Simulation summary

CsCaSbCl6 (P312) (+0.5% biaxial strain in the (0001) plane) was studied in LDA (remark: doubtful: it relaxed to a cell whose proportions differ from the given one's by over 8%), where its energy relative to the unstrained cell equals 0.204 meV/atom and its mean in-plane stress, positive in tension equals 0.201 GPa.

Mg6Ir2Ag (P-3m1, No. 164) was studied in HSE06, where its volume equals 17.0 Å³/atom.

Within optB88-vdW, Ta2PtSiGe (I4/m, No. 87) is found to have a density of states within about 0.4 eV of the Fermi level of 0.516 states/eV per atom.

Within vdW-DF-C09, PdSn4 (Ccce) (+2% uniaxial strain along [100]) (remark: doubtful) is found to have a density of states within about 0.2 eV of the Fermi level of 0.401 states/eV per atom.

Sc3Ga2Al2N7 (R3m) (+2.4% uniaxial strain along [11-20], other dimensions held) was studied in PET-OMat-S+D3(BJ) (machine-learned potential), where its energy relative to the unstrained cell equals 7.534 meV/atom and its uniaxial stress, positive in tension equals 9.922 GPa.

manganese(II) antimonate (P-31m, No. 162) was studied in WC, where its largest spin moment on one atom equals 4.256 μB. Measurements on MnSb2O6 (trigonal chiral P321) find an ordered moment of 4.6 μB (for Mn, 2.6 K, neutron powder diffraction).

Y2CoNi4Si3 (P-4m2, No. 115) (at 2 gigapascals) was studied in r2SCAN, where its volume equals 14.5 Å³/atom.

Within N12, Hf3Pt (Cmcm, No. 63) is found to have a volume of 20.0 Å³/atom.

C20H8S2 (P21/c, No. 14) (at 6 gigapascals) was studied in optB88-vdW, where its calculated band gap equals 1.93 eV.

Within rVV10, C12H8O2S (C2/c, No. 15) (at 1.5 gigapascals) is found to have a calculated band gap of 2.61 eV.

KBa2O6I (R-3, No. 148) ([11-20] axis strained by +1.6%, remaining dimensions unchanged) was studied in HSE12s, where its calculated smallest direct gap equals 5.444 eV.

Within SCAN, InGaS3 (P61) (at 4.5 GPa) (remark: doubtful) is found to have a mean electron effective mass of 0.24 m_e.